crystal & space group & method & remark & formation energy per atom [eV/atom] & expt. \\
\hline
GeTaO3 & C2 & DFT (PBEsol) & - & -2.08 & - \\
tetragonal YTiNbIr$_2$ & I$\bar{4}$m2, #119 & r2SCAN meta-GGA & - & -0.81 & - \\
hexagonal SrPd$_3$CuAg & P6$_3$/mmc, #194 & HSE06 hybrid DFT & doubtful: it includes the strain energy of another functional's geometry & -0.43 & - \\
AuCu3-type TmPt$_3$ & - & r2SCAN meta-GGA & - & -0.93 & formation enthalpy = -364.4 kJ/mol (powder, direct synthesis calorimetry) \\